Simulation summary

Formula & Space group & System & Method & Remark & Result & experimental value \\
\hline
MgIn₂Se₄ (magnesium indium selenide) & R-3m & two-dimensional (2D) nanosheet, 1L nanosheet & PBE+D3(BJ) & - & IP 5.30 eV & - \\
zinc-blende Si₀.₅Ge₀.₅ & F-43m & - & r²SCANh & - & computed electronic band gap 1.24 eV & Si0.5Ge0.5 (alloy, amorphous): optical gap = 1.45 eV (film, hydrogenated a-Si,Ge:H, about 50 at.% Ge, glow discharge, Tauc plot) \\
As₂Se₃ & R-3m & two-dimensional (2D) nanosheet, 1L nanosheet & r²SCAN+rVV10 & - & computed lowest direct band-gap energy E_dir 1.181 eV & bulk As2Se3 (phase not stated): smallest direct gap = 2.2 eV (single crystal, optical absorption and photoconduction) \\
IrPt3Ag4 & P-6m2 & - & PET-OMat-S (machine-learned potential) & - & incompressibility 168 GPa & - \\
ordered AlP₀.₇₅As₀.₂₅ & P-4m2 & +1.5% biaxial strain in the (001) plane & DFT (PBE) & - & a-axis lattice constant 3.993 Å; cell parameter along the c axis 10.95 Å & - \\
CoPt2CuAl8 & Cmmm & - & WC & - & electronic density of states near the Fermi level (within about 0.4 eV) 0.451 states/eV per atom & - \\
VSnSe₄ (vanadium tin selenide) & P2/m & two-dimensional (2D) nanosheet, 1L nanosheet & PBE+D3(BJ) & - & WF 5.42 eV & - \\
ScSb₃Te₆ & - & two-dimensional (2D) nanosheet & DFT (PBE) & - & formation energy per atom -0.39 eV per atom & - \\
ZnSnN₂ (zinc tin nitride) & P3m1 & (11-20)-oriented surface, 3.4 Å slab & DFT (r2SCAN) & doubtful: it includes the strain energy of another functional's geometry & E_surf 1.17 J m-2 & - \\
Pt-Al compound PtAl & - & (110)-oriented film, about 13 Å thick, with manganese in place of the outermost aluminum & DFT (PBEsol) & - & WF 4.76 eV & - \\
rutile VO₂ & - & (001)-oriented surface, 5.7 Å slab & DFT (PBE) & - & mean nearest-neighbour distance 1.780 Å; film thickness measured between the outermost atomic centers 4.496 Å; shortest interatomic contact 1.746 Å & - \\
rock-salt TaC & - & - & DFT (LDA) & - & cell volume per atom 10.7 Å^3/atom & volume = 11.04 Å³/atom (diffraction) \\
ordered WS₀.₇₅Se₁.₂₅ & Pm & neutral S-on-W antisite (site 2 of 4), 24-atom host supercell & PBEsol0 & doubtful & computed widest gap in the density of states around EF 0.985 eV & - \\
Ga5PAs4 & R3m & (11-20) surface, 4.0 Å film & DFT (PBE) & - & IP 5.29 eV & - \\
InGa2PAs2 & Imm2 & - & HSE06@PBE & - & computed lowest direct band-gap energy E_dir 1.064 eV & - \\
SiGe₂N₄ & P2₁/m & neutral Si monovacancy, 28-atom host supercell & PBE+D3(BJ) & - & computed widest gap in the density of states around EF 2.105 eV; computed HOMO-LUMO gap 0.000 eV & - \\
ordered Hf₀.₅Ti₀.₅GeSi & F222 & - & revTPSS & - & electronic density of states near the Fermi level (within about 0.4 eV) 0.338 states/eV per atom & - \\
ordered PdAs₁.₅P₀.₅ & P1 & - & DFT (LDA) & - & average nearest-neighbor distance around P (CN = 4) 2.328 Å & - \\
Cr₃Fe₃Ge₂ (chromium iron germanide) & P-6m2 & neutral Cr monovacancy, 24-atom host supercell & DFT (PBE) & doubtful & mean outward NN displacement Δr around the defect -0.019 Å; largest displacement of a host atom 0.097 Å & - \\
hcp Hf & P63/mmc & (10-10) surface, 8.2 Å film & DFT (r2SCAN) & - & WF 3.85 eV & Hf (hcp, P63/mmc): work function = 3.9 eV (photoemission) \\
Zr₃SiO₈ & Cmmm & Nb incorporated on the Zr sublattice (site 2 of 2), site fraction 1/6 & DFT (PBEsol) & - & total spin magnetic moment of the cell 1 μB; max. atomic spin moment ms 0.656 μB & - \\
In₁₇RuP₁₂As₆ & Cm & - & DFT (PBE) & doubtful & max. atomic spin moment ms 0.100 μB & - \\
ZrSnS2Se2 & Pm & - & r²SCAN+D3(BJ) & - & formation energy per atom -1.05 eV per atom & - \\
Y₃C₂I & P-3m1 & neutral Y monovacancy (6-fold site), 24-atom host supercell & DFT (r2SCAN) & - & mean outward NN displacement Δr around the defect 0.127 Å; largest displacement of a host atom 0.127 Å & - \\
PbTe (lead telluride) & Fm-3m & (110)-oriented surface, 9.0 Å slab & hybrid DFT (HSE06) & - & IP 4.96 eV & PbTe (Fm-3m): ionisation energy = 5 eV (photoemission threshold) \\
Ge5Si2C & P3m1 & - & DFT (PBEsol) & - & a-axis lattice constant 3.769 Å; cell parameter along the c axis 12.52 Å; ρ_calc 4.648 g/cm3; mean nearest-neighbour distance 2.262 Å; shortest interatomic contact 2.022 Å & - \\
gamma-AlH₃ & - & (010)-oriented surface, 7.3 Å slab & DFT (PBE) & doubtful: the cells may differ in a second way, such as a distortion that only some of them made, so their differences needn't come from the stated change & IP 7.10 eV & - \\
Al₂NP & P3m1 & (11-20)-oriented surface, 5.2 Å slab & DFT (r2SCAN) & - & mean nearest-neighbour distance 1.957 Å; film thickness measured between the outermost atomic centers 4.300 Å; shortest interatomic contact 1.798 Å & - \\
YSc₂N₃ (yttrium scandium nitride) & P-3m1 & neutral Y monovacancy, 24-atom host supercell, chemical potentials taken from the elemental phases & PET-OMAD-S (machine-learned potential) & - & formation enthalpy 8.86 eV & - \\
zinc-blende GaAs & F-43m & (110)-oriented surface, 10.2 Å slab & rSCAN & - & E_vac − E_CBM 4.14 eV & electron affinity = 4.05 eV (single crystal, (110) face, cleaved surface) \\
ordered GaTe₀.₅Se₀.₅ & P3m1 & two-dimensional (2D) nanosheet, 3-layer & PBE+D3(BJ) & doubtful & IP 4.47 eV & - \\
CaF2-type FeSi₂ & - & (111)-oriented surface, 9.3 Å slab & DFT (PBE) & - & mean nearest-neighbour distance 2.300 Å; film thickness measured between the outermost atomic centers 7.323 Å; shortest interatomic contact 2.274 Å & - \\